Computed values

Crystal; Space group; System; Method; Remark; Result; experimental value
trigonal Te; -; -; PBEsol+D3(BJ); -; atomic volume 30.0 Å^3/atom; volume 34.00 Å³/atom (diffraction)
rutile WO2; P42/mnm; -1% biaxial strain in the (110) plane; DFT (PBEsol); doubtful; E_strain 5.611 meV per atom; -
InGa2As3; Imm2; -; DFT (PBEsol); -; "a-axis lattice constant 4.098 Å; b-axis length 12.29 Å; unit-cell parameter c 5.806 Å; volumetric mass density 5.439 g/cc; average nearest-neighbor distance 2.476 Å; d_min(As–first shell) 2.449 Å"; -
Mg6SeTe5; Cmmm; (001)-plane biaxial strain: +0.8%; DFT (PBEsol); -; wavenumber of the lowest-lying optical phonon at the Brillouin zone centre (negative if imaginary) -45.64 cm^-1; -
In3GaTe3Se; Immm; -; DFT (PBEsol); -; density of electronic states g(E) within roughly 0.2 eV on either side of the Fermi level 0.397 states/eV per atom; -
HfGeO4; Cmmm; -0.8% biaxial strain in the (010) plane; DFT (PBEsol); without LO-TO splitting; highest-frequency Γ mode without LO–TO splitting 818 cm^-1; -
PbSnTe2; R-3m; -; DFT-LDA; -; "elastic modulus C33 73.39 GPa; elastic modulus C44 52.67 GPa"; -
MoWTe4; -; sheet, +0.75% biaxial strain in its plane; DFT-LDA; -; ionisation energy 5.09 eV; -
CaGa4O7; C2/c; -2% uniaxial strain along [001]; PET-MAD-S 1.6 (machine-learned potential); -; atomic volume 13.4 Å^3/atom; unstrained CaGa4O7 (C2/c): volume 13.36 Å³/atom (diffraction)
CoCu2Al; Immm; (001)-plane biaxial strain: +0.75%; DFT (PBEsol); -; "maximum first-shell bond length around copper 2.895 Å; out-of-plane strain normal to (001) -0.470 %"; -
TiS2; P-3m1; +1.2% uniaxial strain along [1-100]; PBE+D3(BJ); without LO-TO splitting; highest-frequency Γ mode without LO–TO splitting 376 cm^-1; -
WReSe3Te; P3m1; -; r2SCAN+rVV10; -; enthalpy of formation -0.27 eV atom⁻¹; -
TaW2MoSe8; P3m1; ε_biax = -3.6% in the (0001) plane, all other strains zero; PBE+D3(BJ); doubtful; density of electronic states g(E) within roughly 0.4 eV on either side of the Fermi level 0.246 states/eV per atom; -
CdZnSe2; R-3m; -; PBEsol+D3(BJ); doubtful: it includes the strain energy of another functional's geometry; enthalpy of formation -0.38 eV atom⁻¹; -
CrMoO6; -; sheet; PET-MAD-S 1.6 (machine-learned potential); without LO-TO splitting; highest-frequency Γ mode without LO–TO splitting 1085 cm^-1; -
IrCoAl4; Cmmm; -; MACE-MPA-0 (machine-learned potential); -; atomic volume 16.0 Å^3/atom; -
Li4SrN2; I4_1/amd; (001)-plane biaxial strain: -0.5%; PBEsol+D3(BJ); -; conduction-band effective mass 0.26 m0; -
InLiO; P-42m; -; MACE-MPA-0 (machine-learned potential); -; wavenumber of the lowest-lying optical phonon at the Brillouin zone centre (negative if imaginary) -218.8 cm^-1; -
beta-Ge3N4; -; -; MS2; -; calculated smallest direct gap 2.106 eV; -
PdCo2Ni; P21/m; -1% biaxial strain in the (100) plane; DFT (PBEsol); -; "density of electronic states g(E) within roughly 0.2 eV on either side of the Fermi level 0.944 states/eV per atom; spin polarisation in the vicinity of the Fermi level -66.29 %; largest atomic spin magnetic moment 1.729 μ_B; E_strain 3.039 meV per atom; mean in-plane stress σ_∥ (positive = tensile) -4.065 GPa"; -
ScGaO3; R3c; constrained to the ScAlO3 lattice; HSE06 hybrid DFT; -; calculated smallest direct gap 6.694 eV; -
Cd3HgS3Se; P3m1; -; SevenNet-0 (machine-learned potential); -; enthalpy of formation -0.52 eV atom⁻¹; -
In2ScAlN4; I-42m; -; DFT (PBE); doubtful; hole eff. mass (directional harmonic avg.) 1.130 m0; -
Sc3GaO6; R3; -3% biaxial strain in the (11-20) plane; r2SCAN meta-GGA; -; "unit-cell parameter c 13.64 Å; volumetric mass density 4.599 g/cc; average nearest-neighbor distance 1.991 Å; d_min(Sc–first shell) 2.016 Å; maximum first-shell bond length around scandium 2.220 Å; out-of-plane strain normal to (11-20) 2.573 %"; -
Sr2HfSnO6; C2/m; under an applied pressure of 3 GPa; DFT (PBE); -; atomic volume 13.6 Å^3/atom; -
GaAlNP; P3m1; -; DFT (PBE); -; atomic volume 15.7 Å^3/atom; -
rock salt AgCl; Fm-3m; (110)-plane biaxial strain: -1.5%; RPBE; -; atomic volume 23.8 Å^3/atom; unstrained AgCl (Fm-3m): volume 21.33 Å³/atom (diffraction)
Hf2SSe3; -; sheet; HSE06@PBE; -; EA 4.69 eV; -
TaNbP2; Imm2; uniaxial strain ∥ [100]: -0.5%; MACE-MPA-0 (machine-learned potential); without LO-TO splitting; highest-frequency Γ mode without LO–TO splitting 310 cm^-1; -
HfSiO4; Cmmm; -; DFT-LDA; -; "volumetric mass density 7.555 g/cc; average nearest-neighbor distance 1.836 Å; a-axis lattice constant 6.294 Å; b-axis length 6.456 Å; unit-cell parameter c 2.927 Å; average nearest-neighbor distance at the 6-coordinate Si site 1.828 Å"; HfSiO4 (hafnon, I41/amd): density 6.976 g/cm³ (X-ray)
colquiriite-type LiCaVF6; P-31c; -; PBE+U; -; calculated E_g sampled on the k-grid (possibly larger than the full-zone gap, set to 0 when less than 0.1 eV) 2.65 eV; -
In6Se5S; -; sheet, uniaxial strain ε_xx = +1%, x ∥ shortest lattice vector; PBE+D3(BJ); doubtful; hole eff. mass (directional harmonic avg.) 8.846 m0; -